Computed values

Task: estimate the PBE result for PbZrO3 (lead zirconate) (space group P4mm) ((001) plane strained biaxially by -2.25%).
Answer: strain perpendicular to the (001) plane 4.192 %

Task: estimate the r2SCAN result for Y3InC (space group Pm-3m) (+2.4% biaxial strain in the (110) plane).
Answer: lowest zone-center optical phonon frequency (negative if imaginary) 85.39 1/cm

Task: estimate the LDA result for Pb5Sn2S5Se2 (space group R3m) ((10-10) plane strained biaxially by +1.5%).
Answer: cell volume per atom 25.2 Å3/atom

Q: What does PBEsol give for PtPdNi2Ge4 (space group Pm) (+2% (001) biaxial strain, out-of-plane dimension fixed)?
A: The calculated energy gap is 0.00 eV.

Task: estimate the PW91 result for bcc germanium (under an applied pressure of 0.5 GPa).
Answer: density of states at the Fermi level 0.518 states/eV per atom and avg. Fermi velocity v_F 15.48 10⁵ m/s

Task: estimate the r²SCAN+D4 result for LaCu2 (space group P6/mmm).
Answer: density of states N(E) averaged over approximately E_F ± 0.2 eV 0.583 states/eV per atom and avg. Fermi velocity v_F 5.706 10⁵ m/s

Q: What does r2SCAN give for CsCl-type ZrZn?
A: The cell volume per atom is 18.3 Å3/atom.
In the lab, it shows a volume of 18.56 Å³/atom (diffraction).

Q: What does PBE give for GaAlPSb (space group R3m)?
A: The cell volume per atom is 25.4 Å3/atom.

Q: What does PBEsol give for Ag2TaNbO6 (space group R-3) (+2% axial strain in the [0001] direction)?
A: The mean strain normal to the load axis is -0.710 %.

Q: What does PBEsol give for Sn5Ge (space group Cm) ((010) plane strained biaxially by +1.2%)?
A: The cell volume per atom is 33.2 Å3/atom.

Task: estimate the MACE-MPA-0 (machine-learned potential) result for Ru2CSi (space group P2_1).
Answer: formation energy per atom 0.10 eV per atom

Q: What does PBEsol give for tetragonal spinel lithium zinc niobate (+1.6% axial strain in the [001] direction)?
A: The mean strain normal to the load axis is -0.560 %.

Task: estimate the vdW-DF-cx result for MgGeO2 (space group Cmc2_1).
Answer: formation energy per atom -1.96 eV per atom

Task: estimate the LDA result for Ge3N4 (space group P31c) (+4.5% biaxial strain in the (0001) plane) (remark: doubtful).
Answer: harmonic mean of the directional hole effective masses 1.252 m_e and elastic strain energy 53.87 meV per atom

Q: What does PBEsol give for W2Si3C5 (space group P3m1)?
A: The cell volume per atom is 11.3 Å3/atom.

Task: estimate the PBE result for a free-standing 2D crystal of Nb3S5Te (remark: doubtful).
Answer: work function φ 5.52 eV

Q: What does LDA give for Co4AgCu3 (space group I4/mmm) (+2.4% strain along the [001] axis, no transverse cell relaxation)?
A: The density of states N(E) averaged over approximately E_F ± 0.2 eV is 1.052 states/eV per atom, the near-E_F spin polarization is -72.71 % and the max. atomic spin moment m_s is 1.776 μ_B.

Q: What does HSE06 give for rhombohedral bismuth ferrite?
A: The calculated energy gap is 3.33 eV.

Q: What does vdW-DF-cx give for rock salt cadmium telluride?
A: The density of states N(E) averaged over approximately E_F ± 0.2 eV is 0.423 states/eV per atom, the avg. Fermi velocity v_F is 5.484 10⁵ m/s, the Voigt–Reuss–Hill shear modulus is 25.19 GPa, the Young's modulus (Voigt–Reuss–Hill average) is 66.09 GPa, the Poisson's ratio from the Hill-averaged bulk and shear moduli is 0.312 and the longitudinal sound velocity v_l (polycrystalline) is 3.572 km s⁻¹.
As measured, CdTe (F-43m) has a shear modulus of 14.2 GPa and a Poisson's ratio of 0.4. As measured, CdTe (zincblende, F-43m) has a Young's modulus of 37 GPa and a longitudinal speed of sound of 3.4 km/s (300 K).

Task: estimate the r2SCAN result for IrPt (space group Cmmm).
Answer: formation energy per atom 0.22 eV per atom

Task: estimate the PBE+U result for Eu2PdSi3 (space group P6/mmm).
Answer: formation energy per atom -0.68 eV per atom

Q: What does PBEsol give for zinc-blende ZnS (space group F-43m) (+0.75% shear strain between [001] and [110])?
A: The calculated lowest direct bandgap is 2.066 eV.
In the lab, unstrained ZnS (β, zincblende, F-43m) shows a band gap of 3.84 eV.

Q: What does LDA give for Ba2TiSnO6 (space group P4/mmm) ((110) plane strained biaxially by -2%)?
A: The calculated lowest direct bandgap is 1.949 eV.

Task: estimate the PET-MAD-S 1.6 (machine-learned potential) result for Ga3AlN3P (space group P3m1).
Answer: cell volume per atom 13.1 Å3/atom

Q: What does PBE give for YScO3 (space group Pnma)?
A: The formation energy per atom is -3.56 eV per atom.

Q: What does GLLB-SC give for Sc2InGaAl2N6 (space group C2) (under an applied pressure of 16 GPa)?
A: The calculated energy gap is 3.78 eV.

Task: estimate the PBEsol result for Y2ScInN4 (space group Cm) ((001) plane strained biaxially by -1%).
Answer: lowest zone-center optical phonon frequency (negative if imaginary) 114.7 1/cm, mean clamped-ion dielectric constant 9.497 and zero-frequency electronic refractive index (directional average) 3.082

Task: estimate the PW91 result for TaCrN2 (space group P-6).
Answer: formation energy per atom -0.91 eV per atom

Task: estimate the LDA result for Sc3AlN4 (space group Pm-3m).
Answer: formation energy per atom -2.03 eV per atom

Q: What does HSE06@PBE give for BaS (space group P63/mmc)?
A: The calculated energy gap is 3.30 eV.
Experimentally, BaS (Fm-3m) has a band gap of 4.0 eV.

Q: What does PBEsol give for LuYHg6 (space group R-3m)?
A: The calculated energy gap is 0.00 eV.

Task: estimate the r2SCAN result for MgCuVF6 (space group P-31c).
Answer: max. atomic spin moment m_s 2.000 μ_B